Calculated properties

Formula; Space group; Case; Method; Remark; Result; experimental value
PbSn2Se2Te; No. 156; -; HSE06; -; "a-axis lattice constant 4.359 angstrom; c lattice constant 10.86 angstrom; calculated density 6.787 g/cm^3; average distance from each atom to its closest neighbor 2.996 angstrom; shortest interatomic distance d_min 2.928 angstrom"; -
AcFI2; -; Br substituting for I in a sheet, 1 in 18; r2SCAN; -; "a-axis lattice constant 4.447 angstrom; thickness d from the bottommost to the topmost atom 4.590 angstrom; average nearest-neighbor distance at the 6-coordinate dopant site 3.212 angstrom; relative variation of the area per atom -0.206 %"; -
HfCoAl2; No. 123; -; r2SCAN; -; "a-axis lattice constant 2.940 angstrom; c lattice constant 6.909 angstrom"; -
Ca2Cu4SiGe; No. 164; -; r2SCAN; -; "a-axis lattice constant 4.109 angstrom; c lattice constant 9.887 angstrom"; -
PtTa2Se6; No. 12; -; r2SCAN+D3(BJ); -; "a-axis lattice constant 12.58 angstrom; lattice parameter b 3.383 angstrom; c lattice constant 10.46 angstrom; calculated density 8.588 g/cm^3; average distance from each atom to its closest neighbor 2.523 angstrom; conventional-cell β 116.5 deg"; -
Li2TaBiO6; No. 146; Ti_Ta, 1 in 4; r2SCAN; -; "a-axis lattice constant 5.197 angstrom; c lattice constant 14.02 angstrom; average nearest-neighbor distance at the 6-coordinate dopant site 1.978 angstrom; per-atom volume change ΔV/V_0 -0.505 %"; -
Fr2Ni3Te4; No. 69; -; r2SCAN; -; "a-axis lattice constant 6.701 angstrom; lattice parameter b 11.51 angstrom; c lattice constant 15.44 angstrom; calculated density 6.315 g/cm^3; average distance from each atom to its closest neighbor 2.819 angstrom; shortest interatomic distance d_min 2.509 angstrom"; -
MgPd4Ag4; I4/mmm; -; r2SCAN; -; "a-axis lattice constant 8.407 angstrom; c lattice constant 4.090 angstrom; calculated density 10.13 g/cm^3; average distance from each atom to its closest neighbor 2.796 angstrom; mean Pd–neighbor distance (12 nearest neighbors) 2.831 angstrom"; -
Zn2Sn2P3Sb; C2; Se substituting for Sb, 1 in 4; r2SCAN; -; "a-axis lattice constant 12.97 angstrom; lattice parameter b 5.807 angstrom; c lattice constant 5.818 angstrom; average nearest-neighbor distance at the 4-coordinate dopant site 2.654 angstrom; per-atom volume change ΔV/V_0 -0.378 %"; -
ZrIrGa5; P4/mmm; V substituting for Zr, 1 in 4; PBEsol; -; "a-axis lattice constant 4.211 angstrom; c lattice constant 6.552 angstrom; average nearest-neighbor distance at the 14-coordinate dopant site 2.904 angstrom; per-atom volume change ΔV/V_0 -1.358 %"; -
molybdenum nitride trichloride (MoNCl3); No. 2; -; r2SCAN+rVV10; -; "a-axis lattice constant 7.737 angstrom; lattice parameter b 8.115 angstrom; c lattice constant 9.104 angstrom"; a = 9.14, b = 7.67, c = 8.15 Å (X-ray diffraction, on the paper's own axes)
CaSc2Zn9; No. 12; Au_Zn (site 2 of 3), 1 in 27; r2SCAN; -; "a-axis lattice constant 9.151 angstrom; lattice parameter b 5.282 angstrom; c lattice constant 8.924 angstrom; average nearest-neighbor distance at the 6-coordinate dopant site 2.666 angstrom; per-atom volume change ΔV/V_0 0.776 %"; -
Nb3Au2; No. 139; Ru_Au, 1 in 10; r2SCAN; -; "a-axis lattice constant 3.387 angstrom; c lattice constant 15.36 angstrom; average nearest-neighbor distance at the 14-coordinate dopant site 3.011 angstrom; per-atom volume change ΔV/V_0 -0.383 %"; -
AgCu2Al; Pm; Au substituting for Ag (next to 2 Ag, 5 Al and 5 Cu), 25% Au; r2SCAN; -; "a-axis lattice constant 4.375 angstrom; lattice parameter b 2.898 angstrom; c lattice constant 9.129 angstrom; average nearest-neighbor distance at the 12-coordinate dopant site 2.746 angstrom; per-atom volume change ΔV/V_0 0.015 %"; -
Ir2Si; No. 62; -; r2SCAN; -; "a-axis lattice constant 5.280 angstrom; lattice parameter b 3.984 angstrom; c lattice constant 7.669 angstrom; calculated density 16.98 g/cm^3; average distance from each atom to its closest neighbor 2.422 angstrom; shortest interatomic distance d_min 2.407 angstrom"; density = 17.066 g/cm³ (X-ray)
Y3NbRu4; No. 123; -; r2SCAN; -; "a-axis lattice constant 3.301 angstrom; c lattice constant 13.59 angstrom"; -
ScAl2B3N6; Cm; -; r2SCAN; -; "a-axis lattice constant 10.97 angstrom; lattice parameter b 2.879 angstrom; c lattice constant 6.698 angstrom"; -
Ti2Pd3; No. 12; Ag_Ti, 1 in 12; PBEsol; -; "a-axis lattice constant 4.646 angstrom; lattice parameter b 14.18 angstrom; c lattice constant 4.579 angstrom; average nearest-neighbor distance at the 12-coordinate dopant site 2.849 angstrom; per-atom volume change ΔV/V_0 0.084 %"; -
YScCu2Te4; No. 10; Cd_Y, 1 in 4; r2SCAN; -; "a-axis lattice constant 6.874 angstrom; lattice parameter b 4.236 angstrom; c lattice constant 7.491 angstrom; average nearest-neighbor distance at the 6-coordinate dopant site 3.030 angstrom; per-atom volume change ΔV/V_0 -0.329 %"; -
La2Au3Cu; No. 25; Pt_Au (next to 3 Au), 1 in 12; r2SCAN; -; "a-axis lattice constant 3.812 angstrom; lattice parameter b 4.562 angstrom; c lattice constant 8.079 angstrom; average nearest-neighbor distance at the 3-coordinate dopant site 2.772 angstrom; per-atom volume change ΔV/V_0 -0.456 %"; -
Ga5Al3AsSb7; No. 25; -; r2SCAN; -; "a-axis lattice constant 4.331 angstrom; lattice parameter b 8.673 angstrom; c lattice constant 12.04 angstrom"; -
FrAsTeO6; No. 149; F_O, 1 in 18; HSE06; -; "a-axis lattice constant 5.084 angstrom; c lattice constant 7.030 angstrom; per-atom volume change ΔV/V_0 2.712 %"; -
2H-ScCuO2; P63/mmc; V substituting for Cu, 5.56% V; r2SCAN; -; "a-axis lattice constant 3.219 angstrom; c lattice constant 11.36 angstrom; average nearest-neighbor distance at the 2-coordinate dopant site 1.828 angstrom; per-atom volume change ΔV/V_0 0.281 %"; -
cubic hafnium pyrovanadate; No. 205; H_O (next to 2 V), 1 in 28; r2SCAN; -; "a-axis lattice constant 8.902 angstrom; average nearest-neighbor distance at the 2-coordinate dopant site 1.808 angstrom; per-atom volume change ΔV/V_0 1.001 %"; -
YSc2Pd4Zn; R-3m; Li substituting for Zn, 1 in 4; r2SCAN; -; "a-axis lattice constant 4.598 angstrom; c lattice constant 23.55 angstrom; average nearest-neighbor distance at the 14-coordinate dopant site 2.947 angstrom; per-atom volume change ΔV/V_0 -0.110 %"; -
Ga3Al2P3Sb2; No. 8; Ge_P (site 2 of 2), 1 in 9; r2SCAN; -; "a-axis lattice constant 7.026 angstrom; lattice parameter b 20.33 angstrom; c lattice constant 4.043 angstrom; average nearest-neighbor distance at the 4-coordinate dopant site 2.439 angstrom; per-atom volume change ΔV/V_0 0.765 %"; -
Ga7N2P2As3; No. 1; C_N (site 2 of 2), 1 in 4; r2SCAN; -; "a-axis lattice constant 3.667 angstrom; lattice parameter b 6.434 angstrom; c lattice constant 11.38 angstrom; average nearest-neighbor distance at the 4-coordinate dopant site 2.047 angstrom; per-atom volume change ΔV/V_0 0.300 %"; -
beta′-Mg9Si5; -; Al_Mg (11-fold site), 1 in 18; r2SCAN; -; "a-axis lattice constant 7.110 angstrom; c lattice constant 12.25 angstrom; average nearest-neighbor distance at the 11-coordinate dopant site 3.038 angstrom; per-atom volume change ΔV/V_0 -0.953 %"; -
Nb5Se4; I4/m; Al substituting for Nb (7-fold site), 1 in 15; r2SCAN; -; "a-axis lattice constant 9.903 angstrom; c lattice constant 3.497 angstrom; average nearest-neighbor distance at the 7-coordinate dopant site 2.659 angstrom; per-atom volume change ΔV/V_0 0.589 %"; -
MgZn7S4Se4; No. 156; -; r2SCAN; -; "a-axis lattice constant 3.928 angstrom; c lattice constant 25.79 angstrom"; -
InGa2P3; No. 6; As_P (site 6 of 6), 1 in 12; r2SCAN; -; "a-axis lattice constant 6.899 angstrom; lattice parameter b 3.964 angstrom; c lattice constant 9.744 angstrom; average nearest-neighbor distance at the 4-coordinate dopant site 2.503 angstrom; per-atom volume change ΔV/V_0 0.915 %"; -
MgCu2Zn10; No. 2; Pt_Cu (site 2 of 2), 1 in 4; r2SCAN; doubtful: the k-mesh, or the interpolation on it, may be too coarse; "a-axis lattice constant 5.094 angstrom; lattice parameter b 6.436 angstrom; c lattice constant 6.703 angstrom"; -